* CsCl-type NiAl, -0.75% biaxial strain in the (001) plane: DFT (PBEsol) softest optical mode frequency at q = 0 (negative if unstable) 304.4 cm⁻¹
* B2AsSb (space group P3m1), -0.8% biaxial strain in the (0001) plane: PET-OMAD-S (machine-learned potential) softest optical mode frequency at q = 0 (negative if unstable) 86.72 cm⁻¹
* BiInO2Te (space group I4mm): DFT-LDA electronic DOS in a window of about ±0.2 eV centered on the Fermi energy 0.184 states/eV per atom
* AuGaSeTe (space group R3m): DFT-LDA (remark: doubtful: it includes the strain energy of another functional's geometry) formation energy -0.09 eV/atom
* Ti-Mn-Ir compound Ti2MnIr (space group P4/mmm): RPBE average volume per atom 14.3 Å³/atom
* C (space group Cmcm): DFT (PBE) softest optical mode frequency at q = 0 (negative if unstable) 235.7 cm⁻¹
* HfZrW2Mo2 (space group Imm2): DFT (PBE) electronic DOS in a window of about ±0.2 eV centered on the Fermi energy 0.488 states/eV per atom
* α-GeTe (space group R3m), at 3 GPa: DFT (r2SCAN) unit cell dimension a 4.129 Å, c-axis length 10.51 Å, crystallographic density Dx 6.426 g/cc, mean nearest-neighbour distance 2.796 Å, shortest Ge–neighbor distance in the first coordination shell 2.796 Å, d_max from Ge to its first coordination shell 3.139 Å; vs experiment: GeTe (rhombohedral distorted rocksalt, R3m) at ambient pressure: a = 4.165, c = 10.67 Å (309 K, hexagonal setting, neutron powder diffraction); GeTe (rhombohedral, low-temperature, R3m) at ambient pressure: density = 6.29 g/cm³ (x-ray density)
* TiSiC2 (space group R3m): DFT (PBEsol) crystallographic density Dx 3.579 g/cc, mean nearest-neighbour distance 1.928 Å, unit cell dimension a 3.170 Å, c-axis length 15.99 Å, average distance from the Ti site to its 4 nearest neighbors 2.010 Å
* GaAlSbAs (space group R3m): DFT-LDA average volume per atom 25.1 Å³/atom
* HfTi3N4 (space group Cmmm), +3% biaxial strain in the (100) plane, other dimensions held: GFN1-xTB (tight binding) energy relative to the unstrained structure 26.86 meV per atom, average of the two in-plane principal stresses (tension taken as positive) 13.00 GPa
* ordered InSe0.25S0.75 (space group P3m1): optB88-vdW me* 0.11 m_e